Nb4HgC2As (P-6m2) by PET-OMAD-S (machine-learned potential) (remark: without LO-TO splitting) → highest zone-center phonon frequency 630 cm-1
Ag2POF5 (Imm2) by AM05 (remark: without LO-TO splitting) → highest zone-center phonon frequency 911 cm-1
C6H6INO (P2_1) by r2SCAN+D3(BJ) (remark: without LO-TO splitting) → highest zone-center phonon frequency 3343 cm-1
Zn2SiO4 (I4/mmm) by MACE-MPA-0 (machine-learned potential) (remark: without LO-TO splitting) → highest zone-center phonon frequency 819 cm-1
Sc2O3 (scandium oxide) (R3m) by DFT (PBEsol) (remark: without LO-TO splitting) → highest zone-center phonon frequency 620 cm-1; vs observed: Sc2O3 (Ia-3): highest zone-centre phonon 669 cm⁻¹ (powder, Raman)
PrAgO3 (R-3c) by SevenNet-0 (machine-learned potential) (remark: without LO-TO splitting) → highest zone-center phonon frequency 500 cm-1
GaB3N4 (Imm2) by GFN1-xTB (tight binding) (remark: doubtful: it relaxed to a cell whose proportions differ from the given one's by over 8%; without LO-TO splitting) → highest zone-center phonon frequency 1467 cm-1
Ta8Ru3Cu5 (P4mm) by DFT (PBEsol) (remark: without LO-TO splitting) → highest zone-center phonon frequency 227 cm-1